Compound	Symmetry	Functional	Remark	Result	experimental value
pyrochlore yttrium digermanate	-	Boltzmann equation in r2SCAN	-	r2SCAN BTE coherent share of κ_lat at 300 K 7.67 %; ratio of maximum to minimum directional lattice thermal conductivity at 300 K from the Boltzmann transport equation with the r2SCAN functional 1.00; lattice thermal conductivity along the least conductive direction at 300 K (BTE, r2SCAN) 7.61 W/mK; r2SCAN average phonon linewidth-to-frequency ratio at 300 K 2.3 %; r2SCAN BTE lattice thermal conductivity at 300 K, averaged over x, y and z 7.61 W/mK	-
keutschite (AgCu2AsS4)	-	Boltzmann equation in r2SCAN	-	r2SCAN BTE coherent share of κ_lat at 300 K 11.46 %; ratio of maximum to minimum directional lattice thermal conductivity at 300 K from the Boltzmann transport equation with the r2SCAN functional 1.27; smallest principal value of the lattice thermal conductivity tensor at 300 K calculated with the r²SCAN functional 1.06 W/mK; mean relative phonon linewidth at 300 K (BTE, r2SCAN) 4.30 %; r2SCAN BTE lattice thermal conductivity at 300 K, averaged over x, y and z 1.25 W/mK	-
M′-samarium orthotantalate	-	Boltzmann equation in r2SCAN	-	r2SCAN BTE coherent share of κ_lat at 300 K 4.00 %; ratio of maximum to minimum directional lattice thermal conductivity at 300 K from the Boltzmann transport equation with the r2SCAN functional 1.52; smallest principal value of the lattice thermal conductivity tensor at 300 K calculated with the r²SCAN functional 5.79 W/mK; mean relative phonon linewidth at 300 K (BTE, r2SCAN) 1.80 %; r2SCAN BTE lattice thermal conductivity at 300 K, averaged over x, y and z 7.42 W/mK	-
orthorhombic indium(II) sulfide	-	Boltzmann equation in r2SCAN+rVV10	-	r2SCAN BTE coherent share of κ_lat at 300 K 1.68 %; ratio of maximum to minimum directional lattice thermal conductivity at 300 K from the Boltzmann transport equation with the r2SCAN functional 2.36; lattice thermal conductivity along the least conductive direction at 300 K (BTE, r2SCAN) 3.58 W/mK; mean relative phonon linewidth at 300 K (BTE, r2SCAN) 1.90 %; r2SCAN BTE lattice thermal conductivity at 300 K, averaged over x, y and z 5.95 W/mK	-
Bi2Te3 (dibismuth tritelluride)	No. 166	Boltzmann equation in r2SCAN+rVV10	relaxed again to a volume 8% larger than its try's	r2SCAN BTE coherent share of κ_lat at 300 K 5.17 %; ratio of maximum to minimum directional lattice thermal conductivity at 300 K from the Boltzmann transport equation with the r2SCAN functional 2.92; smallest principal value of the lattice thermal conductivity tensor at 300 K from r²SCAN with van der Waals interactions 0.751 W/mK; mean phonon Γ/ω (r2SCAN+vdW, 300 K) 2.1 %; r2SCAN BTE lattice thermal conductivity at 300 K, averaged over x, y and z 1.71 W/mK	thermal conductivity = 2 W/(m K) (300 K)
BiSbO4	P-1	Boltzmann equation in r2SCAN	-	r2SCAN BTE coherent share of κ_lat at 300 K 18.44 %; ratio of maximum to minimum directional lattice thermal conductivity at 300 K from the Boltzmann transport equation with the r2SCAN functional 1.43; lattice thermal conductivity along the least conductive direction at 300 K (BTE, r2SCAN) 2.09 W/mK; mean relative phonon linewidth at 300 K (BTE, r2SCAN) 2.80 %; directionally averaged lattice contribution to the thermal conductivity at 300 K (DFT, r2SCAN) 2.6 W/mK	-
Cu2AlBSe4	No. 82	Boltzmann equation in r2SCAN	-	r2SCAN BTE coherent share of κ_lat at 300 K 2.58 %; ratio of maximum to minimum directional lattice thermal conductivity at 300 K from the Boltzmann transport equation with the r2SCAN functional 1.10; lattice thermal conductivity along the least conductive direction at 300 K (BTE, r2SCAN) 4.87 W/mK; mean relative phonon linewidth at 300 K (BTE, r2SCAN) 1.96 %; r2SCAN BTE lattice thermal conductivity at 300 K, averaged over x, y and z 5.04 W/mK	-
CuZn2AlSe4	No. 121	Boltzmann equation in r2SCAN	-	r2SCAN BTE coherent share of κ_lat at 300 K 1.52 %; ratio of maximum to minimum directional lattice thermal conductivity at 300 K from the Boltzmann transport equation with the r2SCAN functional 1.05; lattice thermal conductivity along the least conductive direction at 300 K (BTE, r2SCAN) 8.21 W/mK; mean relative phonon linewidth at 300 K (BTE, r2SCAN) 1.38 %; directionally averaged lattice contribution to the thermal conductivity at 300 K (DFT, r2SCAN) 8.34 W/mK	-
Pb3TiO5	P21	Boltzmann equation in r2SCAN	-	r2SCAN BTE coherent share of κ_lat at 300 K 28.11 %; lattice thermal conductivity anisotropy κ_max/κ_min at 300 K (r2SCAN) 1.44; smallest principal value of the lattice thermal conductivity tensor at 300 K calculated with the r²SCAN functional 0.88 W/mK; r2SCAN average phonon linewidth-to-frequency ratio at 300 K 5.8 %; r2SCAN BTE lattice thermal conductivity at 300 K, averaged over x, y and z 1.07 W/mK	-
4H-lead diiodide	-	Boltzmann equation in r2SCAN+rVV10	-	r2SCAN BTE coherent share of κ_lat at 300 K 7.69 %; ratio of maximum to minimum directional lattice thermal conductivity at 300 K from the Boltzmann transport equation with the r2SCAN functional 2.24; lattice thermal conductivity along the least conductive direction at 300 K (BTE, r2SCAN) 0.38 W/mK; mean relative phonon linewidth at 300 K (BTE, r2SCAN) 4.65 %; average lattice thermal conductivity at 300 K (r2SCAN, dispersion-corrected for layered and chain structures) 0.70 W/mK	-
RhTe6Cl3	No. 167	Boltzmann equation in r2SCAN+rVV10	-	r2SCAN BTE coherent share of κ_lat at 300 K 9.00 %; ratio of maximum to minimum directional lattice thermal conductivity at 300 K from the Boltzmann transport equation with the r2SCAN functional 4.28; lattice thermal conductivity along the least conductive direction at 300 K (BTE, r2SCAN) 0.69 W/mK; mean relative phonon linewidth at 300 K (BTE, r2SCAN) 2.60 %; r2SCAN BTE lattice thermal conductivity at 300 K, averaged over x, y and z 1.44 W/mK	-
xenotime-type lutetium orthoarsenate	-	Boltzmann equation in r2SCAN	-	r2SCAN BTE coherent share of κ_lat at 300 K 2.99 %; lattice thermal conductivity anisotropy κ_max/κ_min at 300 K (r2SCAN) 1.28; smallest principal value of the lattice thermal conductivity tensor at 300 K calculated with the r²SCAN functional 9.74 W/mK; r2SCAN average phonon linewidth-to-frequency ratio at 300 K 1.4 %; r2SCAN BTE lattice thermal conductivity at 300 K, averaged over x, y and z 10.65 W/mK	-
LaSc3Te6	No. 11	Boltzmann equation in r2SCAN	-	r2SCAN BTE coherent share of κ_lat at 300 K 12.95 %; ratio of maximum to minimum directional lattice thermal conductivity at 300 K from the Boltzmann transport equation with the r2SCAN functional 2.37; smallest principal value of the lattice thermal conductivity tensor at 300 K calculated with the r²SCAN functional 0.96 W/mK; mean relative phonon linewidth at 300 K (BTE, r2SCAN) 2.06 %; r2SCAN BTE lattice thermal conductivity at 300 K, averaged over x, y and z 1.55 W/mK	-
Ca6HfO8	No. 225	Boltzmann equation in r2SCAN	-	r2SCAN BTE coherent share of κ_lat at 300 K 4.75 %; ratio of maximum to minimum directional lattice thermal conductivity at 300 K from the Boltzmann transport equation with the r2SCAN functional 1.00; lattice thermal conductivity along the least conductive direction at 300 K (BTE, r2SCAN) 7.53 W/mK; mean relative phonon linewidth at 300 K (BTE, r2SCAN) 1.77 %; directionally averaged lattice contribution to the thermal conductivity at 300 K (DFT, r2SCAN) 7.5 W/mK	-
high-pressure clinoenstatite (MgSiO3)	C2/c	Boltzmann equation in r2SCAN	-	r2SCAN BTE coherent share of κ_lat at 300 K 4.59 %; ratio of maximum to minimum directional lattice thermal conductivity at 300 K from the Boltzmann transport equation with the r2SCAN functional 2.04; lattice thermal conductivity along the least conductive direction at 300 K (BTE, r2SCAN) 9.28 W/mK; mean relative phonon linewidth at 300 K (BTE, r2SCAN) 0.96 %; directionally averaged lattice contribution to the thermal conductivity at 300 K (DFT, r2SCAN) 12.59 W/mK	MgSiO3 (enstatite, Pbca): thermal conductivity = 4.5 W/(m K) (298 K, average of literature measurements, mostly 20-35 C)
stannite-type Cu2ZnSiTe4	-	Boltzmann equation in r2SCAN+rVV10	-	r2SCAN BTE coherent share of κ_lat at 300 K 1.10 %; ratio of maximum to minimum directional lattice thermal conductivity at 300 K from the Boltzmann transport equation with the r2SCAN functional 1.24; lattice thermal conductivity along the least conductive direction at 300 K (BTE, r2SCAN) 8.02 W/mK; mean relative phonon linewidth at 300 K (BTE, r2SCAN) 1.06 %; r2SCAN BTE lattice thermal conductivity at 300 K, averaged over x, y and z 9.29 W/mK	-
SrIn2As2	No. 194	Boltzmann equation in r2SCAN	-	r2SCAN BTE coherent share of κ_lat at 300 K 1.86 %; mean relative phonon linewidth at 300 K (BTE, r2SCAN) 0.92 %	-
ordered Mg0.5Hg0.5Te	No. 160	Boltzmann equation in r2SCAN+rVV10	-	r2SCAN BTE coherent share of κ_lat at 300 K 5.48 %; ratio of maximum to minimum directional lattice thermal conductivity at 300 K from the Boltzmann transport equation with the r2SCAN functional 1.57; lattice thermal conductivity along the least conductive direction at 300 K (BTE, r2SCAN) 1.13 W/mK; mean relative phonon linewidth at 300 K (BTE, r2SCAN) 5.80 %; r2SCAN BTE lattice thermal conductivity at 300 K, averaged over x, y and z 1.56 W/mK	-
BaMn2Sb2	I4/mmm	Boltzmann equation in r2SCAN	-	r2SCAN BTE coherent share of κ_lat at 300 K 2.34 %; mean relative phonon linewidth at 300 K (BTE, r2SCAN) 1.50 %	-
ordered Mg0.5Cd0.25Zn0.25O	No. 121	Boltzmann equation in r2SCAN	-	r2SCAN BTE coherent share of κ_lat at 300 K 1.14 %; ratio of maximum to minimum directional lattice thermal conductivity at 300 K from the Boltzmann transport equation with the r2SCAN functional 1.77; smallest principal value of the lattice thermal conductivity tensor at 300 K calculated with the r²SCAN functional 14.4 W/mK; mean relative phonon linewidth at 300 K (BTE, r2SCAN) 0.87 %; r2SCAN BTE lattice thermal conductivity at 300 K, averaged over x, y and z 21.80 W/mK	-
CsTeSe3	No. 14	Boltzmann equation in r2SCAN+rVV10	-	r2SCAN BTE coherent share of κ_lat at 300 K 22.41 %; ratio of maximum to minimum directional lattice thermal conductivity at 300 K from the Boltzmann transport equation with the r2SCAN functional 1.55; lattice thermal conductivity along the least conductive direction at 300 K (BTE, r2SCAN) 0.42 W/mK; mean relative phonon linewidth at 300 K (BTE, r2SCAN) 3.85 %; r2SCAN BTE lattice thermal conductivity at 300 K, averaged over x, y and z 0.54 W/mK	-
LaV3O9	No. 11	Boltzmann equation in r2SCAN	-	r2SCAN BTE coherent share of κ_lat at 300 K 19.00 %; ratio of maximum to minimum directional lattice thermal conductivity at 300 K from the Boltzmann transport equation with the r2SCAN functional 1.92; lattice thermal conductivity along the least conductive direction at 300 K (BTE, r2SCAN) 1.45 W/mK; mean relative phonon linewidth at 300 K (BTE, r2SCAN) 3.00 %; directionally averaged lattice contribution to the thermal conductivity at 300 K (DFT, r2SCAN) 2.1 W/mK	-
orthorhombic lithium gallium disulfide	-	Boltzmann equation in r2SCAN	-	r2SCAN BTE coherent share of κ_lat at 300 K 1.24 %; ratio of maximum to minimum directional lattice thermal conductivity at 300 K from the Boltzmann transport equation with the r2SCAN functional 1.26; lattice thermal conductivity along the least conductive direction at 300 K (BTE, r2SCAN) 10.71 W/mK; mean relative phonon linewidth at 300 K (BTE, r2SCAN) 0.88 %; directionally averaged lattice contribution to the thermal conductivity at 300 K (DFT, r2SCAN) 12.0 W/mK	thermal conductivity = 9.11 W/(m K) (along b, at 296.7 K, by the laser flash method, on a single crystal)
CdAlBiTe	No. 160	Boltzmann equation in r2SCAN+rVV10	-	r2SCAN BTE coherent share of κ_lat at 300 K 0.64 %; ratio of maximum to minimum directional lattice thermal conductivity at 300 K from the Boltzmann transport equation with the r2SCAN functional 1.13; lattice thermal conductivity along the least conductive direction at 300 K (BTE, r2SCAN) 5.76 W/mK; mean relative phonon linewidth at 300 K (BTE, r2SCAN) 1.13 %; direction-averaged lattice thermal conductivity κ_L at 300 K from dispersion-corrected r2SCAN 6.25 W/mK	-